First-principles data

## PbCa4Te5 (I4/mmm)
r2SCAN results
volume: 33 Å³/atom

## NiAgRuTa (Pmmm)
r2SCAN results
electron-phonon coupling constant λ: 0.097
electrons' mean free path at 300 K: 30.84 nm

## RhGaLi2O4 (P2/m)
r2SCAN results
density: 5.709 g/cm³
mean distance to the nearest neighbour: 2.038 Å
lattice constant a: 5.060 Å
lattice constant b: 2.967 Å
lattice constant c: 5.156 Å
β of the conventional cell: 109.7 °

## Hf3Rh3Ni2B (P-62m)
WC results
remark: doubtful: it includes the strain energy of another functional's geometry
energy of formation: -0.8 eV/atom

## InTa3 (P4/mmm)
r2SCAN results
lattice constant a: 3.431 Å
lattice constant c: 6.357 Å
density: 14.59 g/cm³
mean distance to the nearest neighbour: 2.868 Å
shortest distance from Ta to its first shell of neighbours: 2.834 Å
longest distance from Ta to its first shell of neighbours: 3.431 Å

## GaCu2Ag (P4/mmm), on the lattice of RhCu2Ga
HSE06 results
remark: doubtful: differences from other cells or methods may come from unequal k-meshes, smearings or other settings; without LO-TO splitting
top optical phonon: 248 cm-1

## Th2NAsO (P3m1)
SCAN+rVV10 results
volume: 20 Å³/atom

## PtAl (Pmmn)
v2-sregTM results
calculated band gap: 0.0 eV
lab value: PtAl (P213): band gap = 0 eV (a metal, no gap)